Simulation summary

MgTe in #136 by r²SCAN+rVV10 -> volume 34.8 Å^3/atom; vs expt.: MgTe (P63mc): volume 33.00 Å³/atom (diffraction)
Mg2AlCr3S8 in #166 by DFT-r2SCAN -> rms thermal displacement of S atoms parallel to c at 298 K 0.081 Å, rms displacement of S perpendicular to c at 298 K 0.083 Å
Zr3Al2 in P42/mnm by DFT-r2SCAN -> ρ(300 K) 120.0 μΩ cm; vs expt.: resistivity 85 μΩ cm (293 K)
Zr3AlC2 MAX phase, at T = 600 K by DFT-r2SCAN (remark: metallic, and in good metals electrons carry most of the heat; by r2SCAN, their part is 23 W/(m K) at 300 K; the lattice part leaves out scattering by electrons, so may be too high) -> lattice thermal conductivity κ_L in the a direction 4.9 W/m-K, lattice thermal conductivity along the b axis 4.9 W/m-K, c-axis lattice thermal conductivity 2.6 W/m-K